DFT results

* Sn5Ge3O8 [Cm], at 0.5 GPa: LDA calculated minimum direct band gap 1.543 eV
* YGaAl2N4 [P3m1], -3% uniaxial strain along [0001], other dimensions held: revPBE calculated minimum direct band gap 2.647 eV
* AgLi<sub>5</sub>Cl<sub>6</sub> [C2/m]: HSE06@PBE calculated minimum direct band gap 5.367 eV
* PdPtCs<sub>4</sub>F<sub>12</sub> [R-3m]: PBE calculated minimum direct band gap 1.649 eV
* CuKO<sub>2</sub> [Cmcm]: PBE+D3(BJ) calculated minimum direct band gap 1.390 eV
* ZnPbSTe [Pmmn]: r2SCAN calculated minimum direct band gap 0.576 eV
* K4Br3Cl [Pm-3m]: HSEsol calculated minimum direct band gap 5.534 eV
* ScBiO<sub>3</sub> [R-3c]: r2SCAN calculated minimum direct band gap 2.418 eV
* NbK<sub>3</sub>O<sub>8</sub> [I-42m], (100) in-plane biaxial strain of +2.4%: PBE calculated minimum direct band gap 2.984 eV
* WS2, sheet: HSE06 calculated minimum direct band gap 2.416 eV
* HfZr2GeO8 [C222]: HSE06 calculated minimum direct band gap 5.394 eV
* SnHf<sub>2</sub>Mg<sub>4</sub>SiN<sub>8</sub> [P1]: HSE06@PBE calculated minimum direct band gap 3.834 eV
* SnSi<sub>2</sub>O<sub>6</sub> [C222], at 2 GPa: HSE06 calculated minimum direct band gap 5.202 eV
* HfO<sub>2</sub> [Pbca]: PBEsol0 calculated minimum direct band gap 6.664 eV [experiment: HfO2 (monoclinic, P21/c): smallest direct gap 5.61 eV (powder, 300 K, diffuse reflectance)]
* hexagonal La2O3 [P-3m1], +1.6% biaxial strain in the (0001) plane: HSE06@PBE calculated minimum direct band gap 5.881 eV [experiment: La2O3 (C-form, Ia-3): optical gap 5.6 eV (film, onset of strong absorption, UV absorption edge)]
* TiGeO<sub>4</sub> [P-4m2], in the HfGeO<sub>4</sub> lattice: PBE calculated minimum direct band gap 1.268 eV
* GaBNAs [P-6m2]: PBE0@PBE calculated minimum direct band gap 1.625 eV
* Sn<sub>3</sub>GeO<sub>8</sub> [P2], +2% [010] uniaxial strain, lateral dimensions fixed: rSCAN calculated minimum direct band gap 1.858 eV
* Mg2CdWSe6 [Imm2]: HSE06@PBE calculated minimum direct band gap 1.129 eV
* double perovskite NbYBa<sub>2</sub>O<sub>6</sub>, (001) in-plane biaxial strain of +0.75%: HSE06@PBE calculated minimum direct band gap 4.824 eV [experiment: unstrained NbYBa2O6 (Fm-3m): band gap 3.8 eV (powder, diffuse reflectance)]
* Cd3SeTe2 [I-4m2]: GW (G0W0@PBE) calculated minimum direct band gap 1.138 eV
* GeSiO<sub>4</sub> [P6<sub>3</sub>], (0001) in-plane biaxial strain of -0.5%: PBE calculated minimum direct band gap 4.306 eV
* Bi<sub>2</sub>Te<sub>3</sub>, nanosheet: LAK calculated minimum direct band gap 1.501 eV
* Sn<sub>4</sub>S<sub>5</sub>Se<sub>3</sub> [Cm], (001) in-plane biaxial strain of -0.8%: PBEsol calculated minimum direct band gap 0.486 eV [experiment: unstrained SnS1.25Se0.75 (alloy, P-3m1): optical gap 1.71 eV (300 K, piezoreflectance)]
* Cd6SeSTe4 [P3, trigonal], -1.2% uniaxial strain along [1-100]: PBE0@PBE calculated minimum direct band gap 1.774 eV
* w-BN [P63mc]: HSE06 calculated minimum direct band gap 9.954 eV [experiment: BN (hexagonal (layered), P63/mmc): smallest direct gap 6.42 eV (film, 300 K, photocurrent excitation spectroscopy)]
* beta-TeO<sub>3</sub>, (0001) in-plane biaxial strain of -1.5%: WC calculated minimum direct band gap 1.401 eV
* RbI [P6<sub>3</sub>/mmc], optimized at 1 GPa from an initial P63/mmc cell: GW (G0W0@PBE) calculated minimum direct band gap 5.869 eV [experiment: RbI (Fm-3m) at ambient pressure: band gap 6.2 eV (at an uncertain temperature)]
* SnSi<sub>7</sub> [Pmm2], at 2 GPa: GW (G0W0@PBE) (remark: doubtful: the step to a band edge, which was taken from another method's bands, may not hold here) calculated minimum direct band gap 0.788 eV
* MoW<sub>3</sub>O<sub>12</sub> [Pmm2], (001) in-plane biaxial strain of +2.25%: HSE06@PBE calculated minimum direct band gap 1.913 eV
* Hf2SnGeO8 [C2/m]: HSE06@PBE calculated minimum direct band gap 3.466 eV
* CdPbSe<sub>2</sub> [P3m1]: r²SCAN+rVV10 calculated minimum direct band gap 1.808 eV